Simulation summary

| crystal | symmetry | case | theory | remark | result | experiment |
|---|---|---|---|---|---|---|
| 2H-CuInO<sub>2</sub> | - | -1% biaxial strain parallel to (0001) | DFT-PBEsol | - | energy relative to the unstrained cell 1.966 meV/atom; mean in-plane stress, positive in tension -1.929 GPa | - |
| rhombohedral Ru<sub>2</sub>Nb<sub>3</sub>N<sub>5</sub> | R-3m, #166 | - | DFT (r2SCAN) | - | density 8.846 g/cm³; mean distance to the nearest neighbour 2.149 Å; lattice constant a 3.193 Å; lattice constant c 35.13 Å; mean distance from the Ru site to its 6 nearest neighbours 2.165 Å | - |
| orthorhombic TeSiO<sub>4</sub> | Cmmm, #65 | - | PBE+D3 | - | mean electron mass 0.98 m_e | - |
| WTaS3Se | P3m1 | - | PBE+D3(BJ) | - | density of states within about 0.2 eV of the Fermi level 0.427 states/eV per atom | - |
| trigonal InAl<sub>2</sub>BP<sub>4</sub> | P3m1, #156 | - | optB88-vdW | - | volume 20.0 Å³/atom | - |
| tetragonal Fe<sub>9</sub>PtPd<sub>2</sub> | P4/mmm, #123 | +1% biaxial strain parallel to (001) | rev-vdW-DF2 | - | computed band gap 0.00 eV | - |
| monoclinic NaHZr<sub>2</sub>O<sub>5</sub> | Cm, #8 | - | DFT-PBE | doubtful: it includes the strain energy of another functional's geometry | energy of formation -2.62 eV/atom | - |
| hexagonal Si<sub>3</sub>As<sub>4</sub> | P6<sub>3</sub>/m, #176 | - | PW91 | - | volume 25.5 Å³/atom | - |
| hexagonal LuGaO<sub>3</sub> | P6<sub>3</sub>/mmc, #194 | -0.5% biaxial strain parallel to (0001) | DFT-PBEsol | - | strain normal to the (0001) plane 0.584 % | - |
| tetragonal NbP | I4<sub>1</sub>md, #109 | - | DFT (r2SCAN) | without LO-TO splitting | top optical phonon 389 cm-1 | highest zone-centre phonon = 391 cm⁻¹ (single crystal, Raman at room temperature) |
| Pt3S3Te2Se | - | sheet, +2% biaxial strain in its plane | hybrid DFT (HSE06) | doubtful | ionization energy 5.52 eV | - |
| rhombohedral ScAlO<sub>3</sub> | R3c, #161 | - | TASK | - | computed band gap 5.89 eV | - |
| monoclinic MoSSe | Cm, #8 | - | PBE+D3(BJ) | - | hole mass (harmonic mean over directions) 0.815 m_e | - |
| monoclinic In<sub>2</sub>GaAl<sub>3</sub>Sb<sub>6</sub> | Cm, #8 | - | DFT-PBE | - | volume 32.1 Å³/atom | - |
| monoclinic Ti<sub>3</sub>CrCN<sub>3</sub> | Cm, #8 | -3% [001] uniaxial strain | DFT (r2SCAN) | - | density of states within about 0.2 eV of the Fermi level 0.281 states/eV per atom; spin polarisation near the Fermi level -33.06 %; largest spin moment on one atom 2.029 μB; energy relative to the unstrained cell 13.24 meV/atom; uniaxial stress, positive in tension -15.11 GPa | - |
| tetragonal ordered In<sub>0.75</sub>Ga<sub>0.25</sub>P | I422, #97 | - | DFT-PBEsol | - | density 5.772 g/cm³; mean distance to the nearest neighbour 2.704 Å; lattice constant a 6.746 Å; lattice constant c 6.804 Å; mean distance from the P site to its 2 nearest neighbours 2.620 Å | - |